Computed values

With PBEsol, we obtain for NiCu<sub>2</sub>ScB (P4/mmm) a bulk modulus K of 155 GPa.
As measured, MgSiP2 (I-42d) at ambient pressure has a volume of 20.65 Å³/atom (diffraction). With PBEsol+D3(BJ), we obtain for chalcopyrite MgSiP<sub>2</sub> (at p = 0.5 GPa) a volume per atom of 20.0 Å^3/atom.